According to HSE03, Al4P3As (R3m, no. 160) has a calculated band gap of 1.85 eV. At the DFT (PBE) level, TaNbO5 (P2/m, no. 10) (-1% biaxial strain in the (100) plane) shows a calculated band gap of 2.81 eV. At the DFT (PBEsol) level, manganese telluride (Fm-3m, no. 225) (+1% biaxial strain in the (111) plane) (remark: not the ground state) shows a calculated band gap of 0.00 eV. Measurements on unstrained MnTe (NiAs type, P63/mmc) find a band gap of 1.27 eV. At the GW (G₀W₀@PBE) level, BST50 (P4/mmm, no. 123) (+1.5% uniaxial strain along [001]) shows a calculated band gap of 3.04 eV. As measured, Ba0.5Sr0.5TiO3 (alloy, Pm-3m) has an optical gap of 3.2 eV (film, spin-coated at 8000 rpm on Si(100), annealed 850 C, reflectance Tauc plot). According to PBE0, RbZn4As3 (P4/mmm, no. 123) (+1.5% biaxial strain in the (001) plane, other dimensions held) has a calculated band gap of 1.04 eV. Experiment gives unstrained RbZn4As3 (P4/mmm) a band gap of 0.58 eV (polycrystal, Arrhenius fit of intrinsic resistivity above 595 K). At the PBEsol0 level, carbon (Fd-3m, no. 227) (+3% uniaxial strain along [001]) shows a calculated band gap of 5.96 eV. As measured, unstrained C (diamond, Fd-3m) has a band gap of 5.5 eV (298 K). At the PBE0 level, AlB3N4 (P-6m2, no. 187) (at 6 GPa) shows a calculated band gap of 5.51 eV. At the LAK level, HfTiGe2 (Cmmm, no. 65) shows a calculated band gap of 0.00 eV. At the MS2 level, PbSiGe2 (R3m, no. 160) shows a calculated band gap of 0.00 eV. According to PW91, Ba2ZrTiO6 (Fm-3m, no. 225) has a calculated band gap of 2.41 eV. As measured, Ba2ZrTiO6 (alloy, Pm-3m) has a band gap of 3.3 eV (diffuse reflectance). According to DFT (LDA), HfZrVTe6 (P3m1) (+4.5% uniaxial strain along [1-100], other dimensions held) has a calculated band gap of 0.00 eV. According to HSEsol, AuH (P63mc, no. 186) has a calculated band gap of 0.00 eV.